First-principles data

Q: What does BEEF-vdW give for Co₃YPu₄ (space group I4/mcm, #140) (remark: doubtful)?
A: The theoretical band-gap energy is 0.00 eV.

Q: What does PET-OMat-S (machine-learned potential) give for WTaGe (space group P-62m, #189)?
A: The lowest Γ-point phonon frequency excluding acoustic modes (imaginary reported as negative) is 65.77 cm^-1.

Q: What does MACE-MPA-0 (machine-learned potential) give for WSr₂O₄ (space group I4/mmm, #139) ((100) biaxial strain, ε = +2%)?
A: The volume per atom is 15.2 A^3/atom.

Q: What does PBEsol give for Ba2Ir3Pt (space group C2/m) (remark: doubtful)?
A: The total energy with respect to the R-3m-ordered phase is 1.133 meV per atom.

Q: What does PBEsol give for La2Ir3AlSi4 (space group P-4m2) (at 1.5 GPa)?
A: The volume per atom is 17.5 A^3/atom.

Q: What does PBEsol give for Sn₂Cu₂Te₃ (space group P2₁/c, #14)?
A: The volume per atom is 24.3 A^3/atom.

Task: estimate the BEEF-vdW result for PtRu (space group Pmma, #51).
Answer: E_f 0.11 eV/atom

Q: What does HSE06 give for GeTiO₃ (space group Pm-3m, #221)?
A: The theoretical E_g (direct) is 3.175 eV and the median optical excitation energy is 6.296 eV.

Task: estimate the HSE06+D3(BJ) result for C₈H₆S₂ (space group P2₁/c, #14).
Answer: theoretical E_g (direct) 3.531 eV, G_VRH 2.74 GPa, polycrystalline Young's modulus (Hill) 7.52 GPa and Poisson's ratio (Hill) 0.374

Task: estimate the PET-OMAD-S (machine-learned potential) result for BiBa₂Cl (space group R-3m, #166) (remark: without LO-TO splitting).
Answer: highest-frequency Γ mode without LO–TO splitting 102 cm^-1

Q: What does r²SCAN give for Mn₂U (space group Cmcm, #63)?
A: The volume per atom is 13.9 A^3/atom.
When Mn2U (Fd-3m) is measured, the volume is 15.23 Å³/atom (diffraction).

Q: What does r2SCAN+SOC give for GeSnC (space group Imma, #74) (remark: doubtful: the cells may differ in a second way, such as a distortion that only some of them made, so their differences needn't come from the stated change)?
A: The electronic DOS in a window of about ±0.4 eV centered on the Fermi energy is 0.247 states/eV per atom.